First-principles data

## HfTaSe4, two-dimensional crystal, -1% in-plane biaxial strain
DFT (PBE) results
mean distance to the nearest neighbour: 2.624 Å
height between the outermost atoms: 3.293 Å
shortest distance from Se to its first shell of neighbours: 2.613 Å
longest distance from Se to its first shell of neighbours: 2.667 Å

## ordered In0.25Ga0.5Sc0.25N in P-42m
DFT (PBEsol) results
elastic constant C33: 231.6 GPa
elastic constant C44: 83.59 GPa

## Pb2ZrSnO6 in I4/m
HSE06@PBE results
computed smallest direct gap: 3.492 eV

## ordered Sn0.5Ge0.5Se2 in P-3m1, +2.4% [0001] uniaxial strain
r2SCAN+D3(BJ) results
computed smallest direct gap: 0.674 eV

## Cu2FeSnSe4 (CFTSe) in I-42m, (001) plane strained biaxially by +0.5%
DFT (PBEsol) results
magnetic moment: 0.00 μB per atom

## ordered K0.5Na0.5Pt2Se1.5S1.5 in Cm
DFT (r2SCAN) results
computed smallest direct gap: 1.166 eV

## CsBaCrO3 in Cmce
PBE+U results
volume: 20.1 Å³ per atom

## Zn2NCl in R3m, (0001) plane strained biaxially by +1%
PBE+D3 results
volume: 17.1 Å³ per atom

## CrMo2N3 in P-3m1
DFT (PBEsol) results
volume: 9.2 Å³ per atom

## Li2CrO3 in C2/m
DFT-LDA results
remark: not the ground state
magnetic moment: 0.00 μB per atom

## AuGaSSe, two-dimensional crystal
DFT (PBEsol) results
density of states within about 0.2 eV of the Fermi level: 0.581 states/eV per atom
mean in-plane Young's modulus of the sheet: 24.61 N/m

## MoCl6 in Im-3m
rev-vdW-DF2 results
remark: doubtful
hole mass (harmonic mean over directions): 3.180 m_e

## MoSSe in P-6m2
MACE-MPA-0+D3(BJ) (machine-learned potential) results
remark: without LO-TO splitting
highest zone-center phonon: 472 cm⁻¹
measured: MoSSe (Janus 2H-type monolayer, P3m1): highest zone-centre phonon 441 cm⁻¹ (monolayer, 298 K, Raman)

## GeSi11 in Pmm2
DFT-LDA results
computed band gap: 0.42 eV

## D023-ZrGa3
DFT (PBE) results
remark: doubtful: it includes the strain energy of another functional's geometry
formation energy: -0.50 eV per atom

## SnTe (tin telluride), two-dimensional crystal
DFT (PBEsol) results
remark: doubtful
electron effective mass: 0.07 electron masses

## PtPdNi2Si4 in Pm, (001) plane strained biaxially by -2%
DFT (PBE) results
volume: 13.5 Å³ per atom

## MgLu2S4 in Fd-3m, +2.4% biaxial strain in the (001) plane
DFT (PBEsol) results
density: 5.143 g/cm³
mean distance to the nearest neighbour: 2.532 Å
shortest distance from Mg to its first shell of neighbours: 2.487 Å
longest distance from Mg to its first shell of neighbours: 2.487 Å
strain normal to the (001) plane: -3.366 %

## Ca3CdO4 in Cmmm, -1% [100] uniaxial strain
DFT (PBEsol) results
lattice constant a: 6.622 Å
lattice constant b: 9.536 Å
lattice constant c: 3.383 Å
density: 4.611 g/cm³
mean distance to the nearest neighbour: 2.357 Å
shortest distance from Ca to its first shell of neighbours: 2.345 Å

## ZrTi2VSi4 in Pmmm
PET-OMat-S (machine-learned potential) results
volume: 15.1 Å³ per atom

## FeSi-type ruthenium monosilicide, under 4.5 GPa
PBEsol0 results
remark: doubtful: the step to a band edge, which was taken from another method's bands, may not hold here
computed band gap: 1.33 eV
measured: RuSi (P213) at ambient pressure: band gap 0.26 eV (electrical transport)

## TiCrCSi in R3m
PET-OMat-S (machine-learned potential) results
shear modulus (Hill average): 31.23 GPa
Young's modulus (Hill average): 87.98 GPa
elastic constant C11: 239.4 GPa
elastic constant C12: 108.1 GPa
elastic constant C13: 121.7 GPa
elastic constant C33: 269.1 GPa

## KO3Br in R3m, -1% biaxial strain in the (0001) plane
PBE+D3 results
hole mass (harmonic mean over directions): 1.784 m_e
energy relative to the unstrained cell: 0.598 meV/atom
mean in-plane stress, positive in tension: -0.482 GPa

## LuLaTe6 in Amm2, +2.4% uniaxial strain along [100]
vdW-DF-C09 results
density of states within about 0.2 eV of the Fermi level: 0.265 states/eV per atom

## RuNiCo2 in R3m
DFT (PBE) results
magnetic moment: 0.86 μB per atom

## ZnS (zinc sulfide) in F-43m, constrained to the ZnSe lattice
DFT (PBEsol) results
shear modulus (Hill average): 31.23 GPa
Young's modulus (Hill average): 73.89 GPa
elastic constant C11: 68.91 GPa
elastic constant C12: 23.78 GPa
elastic constant C44: 38.83 GPa
measured: ZnS (F-43m): Young's modulus 74 GPa (polycrystal, CVD, treated at high temperature and pressure); unstrained ZnS (F-43m): C44 46.13 GPa (single crystal, 300 K); unstrained ZnS (cubic, F-43m): shear modulus 31.5 GPa; unstrained ZnS (zincblende, F-43m): C11 104.6 GPa (300 K), C12 64.4 GPa (single crystal, 298 K)

## SnSSe, two-dimensional crystal, constrained to the WSSe lattice
DFT (PBE) results
density of states within about 0.2 eV of the Fermi level: 0.668 states/eV per atom

## ordered Al0.75Ga0.25P in Cm, +3.6% [010] uniaxial strain
DFT (PBEsol) results
computed smallest direct gap: 1.326 eV

## AgCuCl2 in P3m1
DFT (PBEsol) results
computed smallest direct gap: 0.314 eV

## Na6CdBr8 in Fm-3m, constrained to the Na6CdCl8 lattice
DFT (PBEsol) results
mean distance to the nearest neighbour: 2.780 Å
mean distance from the Br site to its first shell of neighbours: 2.794 Å

## LaYAl2O6 in R32
SevenNet-0 (machine-learned potential) results
volume: 10.8 Å³ per atom

## SbTaO4 in Cmmm
DFT (PBE) results
volume: 13.8 Å³ per atom
measured: SbTaO4 (Pnna): volume 13.37 Å³/atom (diffraction)